Simulation summary

## CaB₂C₆ (Fmm2)
strained cells' stresses (r²SCAN+rVV10) results
longitudinal modulus used as AMSET input: 260 GPa

## AuSc (Pm3̄m)
r²SCAN+rVV10 results
cell volume per atom: 19.1 Å³/atom
experiment: volume 19.14 Å³/atom (diffraction)

## TaTiO₄ (I4₁md)
r²SCAN+U results
B0: 225 GPa

## (110)-oriented Al₈SiO₁₄ surface (Pmc2₁)
r²SCAN+rVV10 results
surface energy γ: 2.09 J/m2

## Zn₂CaF₆ (P3̄1m)
r²SCAN+rVV10 results
mass density: 4.11 g/cm3
formation energy ΔEcp relative to the most competing phases: 24 meV atom⁻¹
energy of cohesion: 4.36 eV per atom

## Mg2SnGeP4 (I-4), (001) surface
r²SCAN+rVV10 results
remark: may be polar
surface energy γ: 1.04 J/m2

## Hf₃BN₂ (Immm)
r2SCAN meta-GGA results
highest Γ-point phonon frequency without LO–TO splitting: 676 1/cm

## PdMn₅S₈ (F4̄3m)
r²SCANh results
heat of formation: -0.84 eV per atom

## chalcopyrite SnBeAs₂, gap: own, wavelength: 2000, thickness: 500
r²SCAN with independent particles and r²SCANh's gap results
spread in the absorption edge across light polarizations: 0.11 eV
optical absorption coefficient α at 2000 nm: 0.00 per μm
maximum theoretical power conversion efficiency (PCE) of a solar absorber layer 500 nm thick: 17.5 %
high-frequency dielectric constant ε∞ in the independent-particle approximation: 10.60

## double perovskite WNiCa₂O₆
r²SCAN+DMFT at 600 K with no U on the anions results
optical absorption edge of the insulator at α = 5 μm⁻¹ from dynamical mean-field theory: 3.3 eV
solar absorptance αs of the 200 nm insulating film (DMFT): 3 %
absorption coefficient at a wavelength of 633 nm from dynamical mean-field theory: 0.0 per μm
reflectivity at 633 nm (DMFT): 15 %
calculated paramagnetic bandgap Eg in the dynamical mean-field theory optics calculation: 3.1 eV

## SnZrO₃ (R3̄), temperature: 300
HSE06+D3 results
orientation-averaged phonon thermal conductivity at room temperature excluding phonon-isotope scattering (BTE with the HSE06 hybrid functional): 10.99 W/m·K
relative contribution of four-phonon processes to the scattering of heat-carrying modes at room temperature, from the Boltzmann transport equation with HSE06: 5.2 %
HSE06 BTE mean free path Λ50 at 50% thermal conductivity accumulation at room temperature: 120.0 nm

## ZnK₂Ge₂O₆ (C222₁)
HSE06 with spin-orbit coupling results
calculated VBM–CBM gap: 4.80 eV

## In₃CuSb₂Te₂ (P4̄m2)
HSE06 hybrid DFT results
cell volume per atom: 32.8 Å³/atom

## D022 titanium trialuminide
r2SCAN meta-GGA results
degree of current spin polarization (negative when minority-spin dominated): 0.00 %
minimum directional plasma frequency: 4.14 eV
ωp (maximum over directions): 4.54 eV
resistivity × mean free path (ρλ): 14.4 10⁻¹⁶ Ω m²
ρλ along the best axis: 14.1 10⁻¹⁶ Ω m²
product of bulk resistivity and mean free path along the least favourable axis: 14.9 10⁻¹⁶ Ω m²

## FeSi₄P₄ (P1)
HSE06 hybrid DFT results
HSE06 lattice thermal conductivity in the a direction at room temperature from the phonon BTE: 49.34 W/m·K
lattice thermal conductivity along the b axis at room temperature from the Boltzmann transport equation with HSE06: 48.70 W/m·K
κL,c (300 K, BTE, HSE06): 50.14 W/m·K
HSE06 BTE mean free path Λ50 at 50% thermal conductivity accumulation at room temperature: 166.8 nm
orientation-averaged phonon thermal conductivity at room temperature excluding phonon-isotope scattering (BTE with the HSE06 hybrid functional): 49.18 W/m·K
relative contribution of four-phonon processes to the scattering of heat-carrying modes at room temperature, from the Boltzmann transport equation with HSE06: 2.4 %

## (001)-oriented TiBaN₂ surface (P4/nmm)
r²SCAN+rVV10 results
surface energy γ: 0.58 J/m2